Calculated properties

ScIrSi₃ in No. 107, +1.5% uniaxial strain along [110]
functional: GGA-PBEsol
density of states within about 0.2 eV of the Fermi level: 0.324 states/eV per atom
energy relative to the unstrained cell: 1.010 meV/atom
uniaxial stress, positive in tension: 1.409 GPa

HgZn5Se6 in Pm
functional: r²SCAN
formation energy: -0.73 eV per atom

chalcopyrite CdSnP2 in I-42d
functional: HSE
theoretical smallest direct gap: 1.164 eV
experiment: band gap = 1.17 eV

SnPbS₂ in No. 227
functional: HSEsol
remark: doubtful: the step to a band edge, which was taken from another method's bands, may not hold here
theoretical band gap: 0.00 eV
experiment: SnPbS2 (Pnma): optical gap = 1.05 eV